1. hafnium tantalum telluride Hf2TaTe6 (C2/m, No. 12): BEEF-vdW calculated electronic band gap 0.00 eV
2. (1 0 0)-oriented ordered In0.8Ga0.2P0.8As0.2 surface (I-4m2, No. 119), 8.2-Å-thick slab: vdW-DF2 (remark: doubtful: it includes the strain energy of another functional's geometry) surface formation energy 0.57 J/m²
3. Hf6IrSb2 (P31m), neutral Hf vacancy (13-fold site), 27-atom cell: DFT-r2SCAN average nearest-neighbor outward relaxation at the defect site -0.004 angstrom, maximum host-atom displacement 0.119 angstrom
4. iron nickel sulfide FeNi3S4 (P-43m, No. 215): DFT-PBEsol average DOS within approximately ±0.4 eV of the Fermi level 0.678 states/eV per atom, spin polarization around the Fermi energy 22.73 %, maximum spin magnetic moment on a single atom 0.660 μ_B
5. TiVAl2 intermetallic, (100)-oriented film, thickness ≈ 8 Å, indexed as {110} in the underlying tetragonal cell, In substituted for the outermost Al: DFT-PBEsol average distance from each atom to its closest neighbor 2.687 angstrom, thickness between the outermost atoms 6.357 angstrom, nearest-neighbour distance from a substitution site to the rest of the slab 2.762 angstrom
6. ordered SnS0.2Te0.8 (C2/m, No. 12), neutral Sn monovacancy (site 2 of 3), 30-atom host supercell: DFT-PBEsol calculated occupied-unoccupied gap 0.000 eV
7. NiPt intermetallic (P2/m, No. 10): BEEF-vdW net magnetic moment μ 0.51 μ_B/atom; vs experimental value: Ni0.5Pt0.5 (alloy, Fm-3m): saturation moment per atom = 0.22 μB (average moment per atom)
8. ordered Ga0.5Al0.5P0.25As0.75 (Fmm2, No. 42), neutral Al monovacancy, 40-atom host supercell: MGGAC calculated largest eigenvalue gap in the neighborhood of the Fermi level 1.885 eV, calculated occupied-unoccupied gap 0.000 eV
9. calcium nickel ruthenium germanide CaNiRuGe2 (I-4m2, No. 119), Mo incorporated on the Ru sublattice, 1 out of 5: DFT-HSE06 average DOS within approximately ±0.4 eV of the Fermi level 0.288 states/eV per atom
10. (1 0 0)-oriented Al4 Ga1 N2 P3 surface (I-4m2, No. 119), 7.2-Å-thick slab: mBEEF ionization energy 5.06 eV
11. NbCoCuIn intermetallic (F-43m, No. 216): DFT-HSE06 (remark: doubtful) harmonic mean of the directional hole effective masses 0.952 m_e
12. barium calcium yttrium telluride Ba2CaYTe4 (P2/m, No. 10), neutral Ca on the Y site, 32-atom supercell, elemental reference states: AM05 (remark: doubtful: it includes the strain energy of another functional's geometry) E_f -0.77 eV
13. CoPd4Al5 intermetallic (P4/mmm, No. 123), (1 0 1) facet, 11.6-Å-thick slab: HSE12s calculated electronic band gap 0.00 eV
14. Ba2SrAg intermetallic (Pnma, No. 62), (1 0 0) facet, 8.5-Å-thick slab: DFT-r2SCAN average distance from each atom to its closest neighbor 3.367 angstrom, vertical distance between the film's topmost and bottommost nuclei 7.066 angstrom, smallest interatomic separation 3.174 angstrom
15. Ti3In2, (10-11) film, about 8 Å thick ({411} on the underlying cubic axes): MGGAC average DOS within approximately ±0.2 eV of the Fermi level 0.648 states/eV per atom, spin polarization around the Fermi energy 10.78 %, maximum spin magnetic moment on a single atom 1.055 μ_B
16. As5 La6 P1 (C2/m, No. 12): DFT-r2SCAN formation energy per atom -1.84 eV/atom